Simulation summary

PBEsol run on HfMnPdRh (F-43m) finished: density of states within about 0.2 eV of the Fermi level = 0.788 states/eV per atom, mean Fermi velocity = 3.989 10⁵ m/s, spin polarisation near the Fermi level = -13.38 %, largest spin moment on one atom = 3.840 μB
optPBE-vdW run on VMn3Ge2C2 (P3m1) finished: density of states within about 0.2 eV of the Fermi level = 0.538 states/eV per atom, spin polarisation near the Fermi level = -35.66 %, largest spin moment on one atom = 1.945 μB
LDA run on ScNiAl (P63/mmc) finished: density of states within about 0.2 eV of the Fermi level = 0.572 states/eV per atom
r2SCAN+SOC run on monoclinic Pb1 Si1 Sn1 Sr2 (Pm, #6), +2.4% biaxial strain parallel to (010) finished: density of states within about 0.2 eV of the Fermi level = 0.420 states/eV per atom, energy relative to the unstrained cell = 9.346 meV/atom, mean in-plane stress, positive in tension = 1.811 GPa
r2SCAN+rVV10 run on rhombohedral As2 Cd1 Pb2 (R-3m, #166) finished: density of states within about 0.2 eV of the Fermi level = 0.256 states/eV per atom
r2SCAN run on tetragonal Cu2 Pd1 Sc2 (I4/mmm, #139) finished: density of states within about 0.2 eV of the Fermi level = 0.426 states/eV per atom
AM05+SOC run on tetragonal dicobalt boride (I4/mcm, #140) finished: density of states within about 0.2 eV of the Fermi level = 1.072 states/eV per atom, largest spin moment on one atom = 0.983 μB, largest orbital moment on one atom, in size = 0.036 μB; vs experiment: ordered moment = 0.8 μB (tetragonal CuAl2-type, for Co)
r2SCAN run on orthorhombic Ir1 Mo2 Nb1 (Ama2, #40) finished: density of states within about 0.2 eV of the Fermi level = 0.988 states/eV per atom
LDA run on HfTa4 (C2/m) finished: density of states within about 0.2 eV of the Fermi level = 1.479 states/eV per atom
optPBE-vdW run on tetragonal Cu1 Ge1 Ti2 (P4/mmm, #123), -0.5% biaxial strain parallel to (001) finished: density of states within about 0.2 eV of the Fermi level = 1.017 states/eV per atom, mean Fermi velocity = 2.574 10⁵ m/s, energy relative to the unstrained cell = 0.268 meV/atom, mean in-plane stress, positive in tension = -0.542 GPa
PBEsol run on HfNbC (R3m) finished: density of states within about 0.2 eV of the Fermi level = 0.646 states/eV per atom, mean Fermi velocity = 3.886 10⁵ m/s, shear modulus (Hill average) = 50.79 GPa, Young's modulus (Hill average) = 139.4 GPa, elastic constant C11 = 331.5 GPa, elastic constant C12 = 118.2 GPa
LDA run on orthorhombic Cu5 Mg1 (Cmmm, #65) finished: density of states within about 0.2 eV of the Fermi level = 0.301 states/eV per atom
r2SCAN run on trigonal Ag1 Au2 In1 Pd1 (P3m1, #156), same cell size and shape as CoAu2AgIn finished: density of states within about 0.2 eV of the Fermi level = 0.322 states/eV per atom
HSE06 run on tetragonal Ta5 W1 (P4/mmm, #123) finished: density of states within about 0.2 eV of the Fermi level = 0.900 states/eV per atom
TPSS run on hexagonal strontium disilicide (P63/mmc, #194) finished: density of states within about 0.2 eV of the Fermi level = 0.277 states/eV per atom
r2SCAN+rVV10 run on CoIrGe2 (Pmc21), on the lattice of RuIrGe2 finished: density of states within about 0.2 eV of the Fermi level = 0.321 states/eV per atom, spin polarisation near the Fermi level = 0.02 %, largest spin moment on one atom = 0.895 μB
OFR2 run on tetragonal Pd2 Re1 Ti3 (P4/mmm, #123), same cell size and shape as Ti3ReNi2 finished: density of states within about 0.2 eV of the Fermi level = 0.930 states/eV per atom
PBEsol run on tetragonal tantalum diantimonide (I4/mmm, #139) finished: density of states within about 0.2 eV of the Fermi level = 0.514 states/eV per atom, Drude plasma energy (mean over directions) = 6.713 eV, Drude plasma energy (in the basal plane) = 6.851 eV, Drude plasma energy (along c) = 6.430 eV, resistivity times mean free path, ρλ (mean over directions) = 9.795 10⁻¹⁶ Ω m², resistivity times mean free path, ρλ (in the basal plane) = 9.288 10⁻¹⁶ Ω m²
r2SCAN run on monoclinic Al1 Cu4 Zn1 (C2/m, #12), +1.5% biaxial strain parallel to (100) (remark: doubtful: it relaxed to a cell whose proportions differ from the given one's by over 8%) finished: density of states within about 0.2 eV of the Fermi level = 0.255 states/eV per atom, energy relative to the unstrained cell = 2.690 meV/atom, mean in-plane stress, positive in tension = 2.549 GPa
rVV10 run on rhombohedral Mo4 Ta1 Ti1 W2 (R-3m, #166) finished: density of states within about 0.2 eV of the Fermi level = 0.599 states/eV per atom
optB86b-vdW run on rhombohedral Br6 Cu2 Mo1 (R-3, #148), +2.4% biaxial strain parallel to (0001) finished: density of states within about 0.2 eV of the Fermi level = 0.525 states/eV per atom, spin polarisation near the Fermi level = 99.33 %, largest spin moment on one atom = 1.802 μB
r2SCAN run on tetragonal Cu4 Pd1 (I4/m, #87) finished: density of states within about 0.2 eV of the Fermi level = 0.305 states/eV per atom
mBEEF run on Ti3Ir2Pt (P4/mmm) finished: density of states within about 0.2 eV of the Fermi level = 0.873 states/eV per atom
r2SCAN run on orthorhombic Ni2 Te1 (Cmcm, #63), (010) plane strained biaxially by +1.5%, remaining dimensions unchanged finished: density of states within about 0.2 eV of the Fermi level = 1.085 states/eV per atom
MS-B86bl run on tetragonal Al1 Bi2 Tl1 (I-42d, #122) finished: density of states within about 0.2 eV of the Fermi level = 0.098 states/eV per atom
AM05 run on orthorhombic Ag1 Al5 (Pmmm, #47) finished: density of states within about 0.2 eV of the Fermi level = 0.377 states/eV per atom
LDA run on TiIn3 (I4/mmm) finished: density of states within about 0.2 eV of the Fermi level = 0.538 states/eV per atom, mean Fermi velocity = 4.243 10⁵ m/s
r2SCAN run on trigonal Ni1 Ru2 (P-3m1, #164), (0001) plane strained biaxially by +2.4%, remaining dimensions unchanged finished: density of states within about 0.2 eV of the Fermi level = 1.409 states/eV per atom, mean Fermi velocity = 3.604 10⁵ m/s, Drude plasma energy (mean over directions) = 7.174 eV, Drude plasma energy (in the basal plane) = 7.760 eV, Drude plasma energy (along c) = 5.829 eV, resistivity times mean free path, ρλ (mean over directions) = 4.575 10⁻¹⁶ Ω m²
r2SCAN run on Pt2Mo-type VNi2 (Immm, #71), -1.6% biaxial strain parallel to (010) finished: density of states within about 0.2 eV of the Fermi level = 0.789 states/eV per atom, mean Fermi velocity = 3.828 10⁵ m/s, energy relative to the unstrained cell = 3.884 meV/atom, mean in-plane stress, positive in tension = -3.650 GPa
vdW-DF3-opt2 run on Zr3Ti3Ge2As (P-62m) finished: density of states within about 0.2 eV of the Fermi level = 0.383 states/eV per atom
LDA run on tetragonal Al1 Ca3 In2 (P4/mmm, #123) finished: density of states within about 0.2 eV of the Fermi level = 0.504 states/eV per atom
rev-vdW-DF2 run on tetragonal Ag1 Mo1 Ni2 (I4/mmm, #139) finished: density of states within about 0.2 eV of the Fermi level = 1.098 states/eV per atom, mean Fermi velocity = 2.014 10⁵ m/s